DFT results

According to CHGNet 0.3.0 (machine-learned potential), Co5Ni (P2/m) (+0.75% biaxial strain in the (001) plane) has an atomic volume of 10.9 A^3/atom.
At the r2SCAN meta-GGA level, LaRu4P12 (Im-3) (-1% uniaxial strain along [001]) shows an atomic volume of 15.5 A^3/atom.
According to PET-MAD-S 1.6+D3(BJ) (machine-learned potential), ordered BaHf0.5Zr0.5O3 (P4/mmm) has an atomic volume of 14.6 A^3/atom.
At the PET-OMat-S (machine-learned potential) level, B2 CaCd (Pm-3m) shows an atomic volume of 28.6 A^3/atom.
According to DFT (PBE), Hf2Zr3O10 (R-3m) (at 7.5 GPa) has an atomic volume of 10.7 A^3/atom.
According to PBE+U, Fe11CuO16 (C2) has an atomic volume of 11.3 A^3/atom.
According to DFT (PBEsol), LuCrGe2 (Cmcm) has an atomic volume of 18.4 A^3/atom.
At the r2SCAN meta-GGA level, MnPtSb (F-43m) shows an atomic volume of 20.0 A^3/atom. In experiments on it, the volume is 19.96 Å³/atom (diffraction).
At the PBE+D3(BJ) level, TiMoS2Se2 (P3m1) shows an atomic volume of 19.0 A^3/atom.
At the DFT (PBEsol) level, CuZn5O6 (P3m1) shows an atomic volume of 11.7 A^3/atom.
At the GFN1-xTB (tight binding) level, Ge11Si (Cm) (+0.5% biaxial strain in the (010) plane) shows an atomic volume of 24.4 A^3/atom.
According to PET-OMat-S (machine-learned potential), beta-CoAl has an atomic volume of 11.6 A^3/atom.
At the DFT (PBE) level, LiNbWO6 (R3) shows an atomic volume of 12.2 A^3/atom. In experiments on LiNbWO6 (P-421m), the volume is 11.29 Å³/atom (diffraction).
According to DFT (PBEsol), Fe4Co5Pt (Cmmm) (+0.5% uniaxial strain along [001]) has an atomic volume of 11.5 A^3/atom.
At the PET-OMat-S (machine-learned potential) level, MgLuIn3Ga3 (P-4m2) shows an atomic volume of 21.9 A^3/atom.
According to PET-OMat-S (machine-learned potential), ZrCoNiSi2 (I-4m2) has an atomic volume of 13.6 A^3/atom.